DFT results

## Ne63F (#225)
rev-vdW-DF2 results
E_form: -0.01 eV atom⁻¹

## Ti2Ta2NbC5 (#160), neutral vacant C site (Va_C), C-rich
r2SCAN meta-GGA results
E_f: 0.17 eV

## BeZnSi2As4 (I-4)
r2SCAN+rVV10 results
ρ_calc: 4.47 g cm⁻³
energy above the convex hull of competing phases: 10 meV/atom
cohesive energy per atom: 3.70 eV atom⁻¹

## TiV2Ga (#63), (010) face
DFT (PBEsol) results
surface energy γ: 1.65 J m-2

## K2UTeO7 (#14)
r2SCAN meta-GGA results
high-frequency dielectric constant ε∞ (r2SCAN): 3.51

## AgGaTeSe (#9)
r2SCAN meta-GGA results
incompressibility: 51 GPa

## BiIrSe (P213)
r2SCAN+rVV10 results
E_form: -0.33 eV atom⁻¹

## VFe (Pm-3m), (221) surface
r2SCAN meta-GGA results
E_vac − EF: 3.97 eV

## YGaTeO6 (#163)
r2SCAN meta-GGA results
calculated electronic band gap: 4.19 eV

## ZnZrB4C16N16 (#164)
r2SCAN+rVV10 results
ρ_calc: 1.78 g cm⁻³
energy above the convex hull of competing phases: 604 meV/atom
cohesive energy per atom: 5.97 eV atom⁻¹
density of states at the Fermi level: 0.08 per eV per atom

## Al7Ti8NbN16 (#2), (01-3) face
r2SCAN meta-GGA results
surface energy γ: 1.53 J m-2

## CsKGeS3 (#12)
HSE06 hybrid DFT results
calculated electronic band gap: 3.36 eV

## SrCu4Sn2 (#140)
r2SCAN meta-GGA results
magnetic moment: 0.00 Bohr magnetons per atom

## lithium metaborate (#122)
HSE06 hybrid DFT results
atomic volume: 7.1 Å³/atom
lab value: LiBO2 (P21/c): volume = 9.26 Å³/atom (diffraction)

## KZnAs (#194)
r2SCAN meta-GGA results
E_form of the lowest-energy stoichiometric antisite pair: 2.71 eV

## BaAg3Te3 (#176), (21-30) face
r2SCAN meta-GGA results
E_vac − EF: 5.04 eV

## Ga4GeSb2Te (#82), neutral vacant Ga site (Va_Ga), Ga-rich
r2SCAN+rVV10 results
E_f: 2.23 eV

## Mg3Sc4O9 (#146)
HSE06 hybrid DFT results
calculated electronic band gap: 5.94 eV

## ZnMnGe2O6 (#146)
HSE06 hybrid DFT results
calculated minimum direct band gap: 3.13 eV
ρ_calc: 5.90 g cm⁻³
energy above the convex hull of competing phases: 28 meV/atom

## ordered Sb2Te1.5Se1.5 (#8)
HSE06 hybrid DFT results
calculated electronic band gap: 0.21 eV
lab value: Sb2Te1.5Se1.5 (alloy): optical gap = 0.09 eV (optical properties)

## NdMg2Ag (#225), (100) face
r2SCAN meta-GGA results
surface energy γ: 0.92 J m-2

## tau-boride Ni20Al3B6, (111) face
the study of adsorption in HSE06+D4 (starting from r2SCAN's structures) results
Cl* adsorption energy ΔE_ads (hybrid DFT, HSE06+D4): -2.00 eV

## Mg2Rh3Si (P4132)
r2SCAN meta-GGA results
E_form: -0.59 eV atom⁻¹

## Bi2TeS2 (#160)
r2SCAN+D4 results
E_form: -0.38 eV atom⁻¹

## Ag2GaAlO4 (#164), (10-10) face
r2SCAN meta-GGA results
surface energy γ: 0.90 J m-2

## PrGeBi (Cmcm), (010) surface
r2SCAN meta-GGA results
remark: on the Pr side of (010), next to Ge and Pr
energy barrier for dissociating gaseous N2 on the surface (r²SCAN): 1.29 eV
r2SCAN final-state (FS) energy of N2 split into neighbouring adsorbates: -0.52 eV

## Lu2Cu2Ag (#127), neutral vacant Cu site (Va_Cu)
r2SCAN meta-GGA results
total magnetic moment difference (cell with one vacancy minus perfect cell): 0.00 μ_B

## Cu8Sn (#139)
r2SCAN+rVV10 results
magnetic moment: 0.00 Bohr magnetons per atom

## Cs2AgTaS4 (#70)
r2SCAN+rVV10 results
calculated electronic band gap: 2.84 eV

## Ba4MnRe2O12 (#166)
r2SCAN meta-GGA results
incompressibility: 105 GPa

## TaIr8As23 (#6)
r2SCAN meta-GGA results
G-modulus: 88 GPa
Young's modulus: 219 GPa

## Fe5GaAl2 (#139)
OFR2 results
maximum magnetic moment on an individual atom: 2.25 μ_B
volume magnetization μ0M: 0.63 T
spin polarization ratio at the Fermi energy (absolute value): 29 %
ferromagnetic stabilization energy relative to the lowest competing magnetic order: 8 meV per magnetic atom